Simulation summary

crystal & space group & case & theory & remark & result & experiment \\
\hline
orthorhombic GeC & Pnnm & same cell size and shape as SiC & DFT-PBEsol & without LO-TO splitting & highest phonon wavenumber at q = 0 (without LO–TO splitting) 1133 1/cm & - \\
fcc Mo & - & - & SevenNet-l3i5 (machine-learned potential) & - & cell volume per atom 16.1 Å3/atom & Mo (Im-3m): volume 15.59 Å³/atom (diffraction) \\
ReSSe & P-3m1 & on the lattice of NbSSe & DFT-r2SCAN & - & D(E) averaged from about 0.2 eV below to about 0.2 eV above E_F 0.936 states/eV per atom & - \\
In2Al2AsSb3 & Imm2 & - & DFT-PBE & - & D(E) averaged from about 0.2 eV below to about 0.2 eV above E_F 0.490 states/eV per atom & - \\
tetragonal RbLaSn2O6 & P4/mmm & - & DFT-PBEsol & without LO-TO splitting & highest phonon wavenumber at q = 0 (without LO–TO splitting) 711 1/cm & - \\
orthorhombic Sr2InCrO5 & Ima2 & - & PBE+U & - & cell volume per atom 14.6 Å3/atom & - \\
monoclinic SnGe3Si2P8 & Pm & - & DFT-PBEsol & - & cell volume per atom 21.5 Å3/atom & - \\
cubic IrCu & Pm-3m & - & PET-OMat-S (machine-learned potential) & - & cell volume per atom 13.2 Å3/atom & - \\
Li4TaCo3O8 & R-3m & - & DFT-HSE06 & - & largest on-site spin moment 2.833 Bohr magnetons & - \\
tetragonal Cs3CdBr5 & I4/mcm & - & DFT-PBEsol & - & heat of formation -1.64 eV atom⁻¹ & - \\
monoclinic InGaAl2Sb4 & Pm & - & DFT-PBEsol & - & cell volume per atom 30.4 Å3/atom & - \\
Zn3CdF8 & Pm-3m & - & GLLB-SC & - & calculated lowest direct band-gap energy E_dir 6.124 eV & - \\
trigonal ordered In0.5Ga0.5N & P3m1 & strained +2.4% in shear between [0001] and [1-100] & GFN1-xTB (tight binding) & - & strain-induced change in total energy 0.846 meV per atom; stress in shear 0.752 GPa & - \\
tetragonal MgGeO2 & P4mm & - & rev-vdW-DF2 & - & conduction-band effective mass 0.57 m_0 & - \\
cubic Mg3NiO4 & Pm-3m & - & DFT-r2SCAN & - & lattice parameter along the a axis 4.181 angstrom; crystallographic density D_x 4.443 g/cc; mean nearest-neighbour (NN) spacing 2.091 angstrom & - \\
In10GaPb & C2 & - & AM05 & - & heat of formation 0.02 eV atom⁻¹ & - \\
orthorhombic NbW2ReSe8 & Pmm2 & - & GFN1-xTB (tight binding) & doubtful: it relaxed to a cell whose proportions differ from the given one's by over 8% & calculated band-gap energy 0.44 eV & - \\
cubic Sr2NiReO6 & Fm-3m & - & DFT-PBEsol & doubtful & magnetization M 0.26 μB/atom & - \\
beta-Ga2O3 & C2/m & -1.2% isotropic strain within the (001) plane & DFT-PBEsol & - & strain-induced change in total energy 3.665 meV per atom; average of the two in-plane principal stresses (tension taken as positive) -3.798 GPa & - \\
trigonal HfTi3AlN3 & P-3m1 & +2.4% uniaxial strain parallel to [0001] & PET-OMat-S (machine-learned potential) & - & cell volume per atom 12.2 Å3/atom & - \\
orthorhombic ordered Zr0.5Ti0.5Si & Pmn21 & +0.5% isotropic strain within the (001) plane & DFT-PBEsol & - & maximum distance from Si to its first-shell neighbors 2.925 angstrom; (001) out-of-plane strain -0.254 % & - \\
Ca2H3PO6 & P-62m & +1.2% uniaxial strain along [0001] & DFT-PBEsol & - & strain-induced change in total energy 0.328 meV per atom; uniaxial tensile stress (negative in compression) 1.208 GPa & - \\
B20 CoGe & P213 & - & DFT (LDA) & - & heat of formation -0.33 eV atom⁻¹ & - \\
rock-salt BiSe & - & - & PBE+D3(BJ) & - & heat of formation -0.19 eV atom⁻¹ & BiSe (P-3m1): formation enthalpy -48.1 kJ/mol (298.15 K, direct synthesis calorimetry) \\